Simulation summary

In experiments on HgI (I4/mmm), the volume is 34.92 Å³/atom (150 K, diffraction). At the HSE06+D3(BJ) level, HgI (Cmme) shows a volume of 36 Å³/atom.

In the lab, Ga2Se3 (Cc) shows a volume of 24.56 Å³/atom (diffraction). According to Hartree-Fock, Ga2Se3 (Cm) has a volume of 31 Å³/atom.

At the HSE12s level, ordered Ba5In0.5Ga0.5 (I4/mmm) shows a volume of 57 Å³/atom.

Experiment gives Ta3S2 (Aem2) a volume of 18.05 Å³/atom (diffraction). According to rev-vdW-DF2, Ta3S2 (I4/mmm) has a volume of 17 Å³/atom.

At the PBEsol+D3(BJ) level, ordered Cd0.75Hg0.25Te (P-43m) shows a volume of 33 Å³/atom.

At the r2SCAN+D4 level, Li6PO5I (F-43m) shows a volume of 11 Å³/atom.

According to DFT-LDA, Al2Ga2In3Sb7 (I-4m2) has a volume of 30 Å³/atom.

According to CAM-B3LYP, Ga4P2AsSb (P3m1) (-1% uniaxial strain along [1-100]) has a volume of 23 Å³/atom.

In experiments on unstrained CdRbCl3 (Pnma), the volume is 26.90 Å³/atom (diffraction). According to hybrid DFT (HSE06), CdRbCl3 (P63/mmc) (-1.5% (10-10) biaxial strain) has a volume of 30 Å³/atom.

At the DFT (r2SCAN) level, TiCu4TeS3 (Cm) shows a volume of 19 Å³/atom.

According to DFT (PBEsol), Al4Ga3P7 (I-4m2) has a volume of 20 Å³/atom.

According to HSE12s, GaAgZr4 (I422) has a volume of 21 Å³/atom.

At the PET-OMAD-S (machine-learned potential) level, InZnTi4O2 (P-6m2) shows a volume of 13 Å³/atom.

At the r2SCAN+D4 level, In3N2P (P3m1) (+3% strain applied along the [11-20] axis) shows a volume of 19 Å³/atom.

At the PET-OMat-S (machine-learned potential) level, Mg2Ni3Si (R-3m) shows a volume of 13 Å³/atom.

At the MACE-MPA-0 (machine-learned potential) level, ZnNiY2 (P4/mmm) shows a volume of 21 Å³/atom.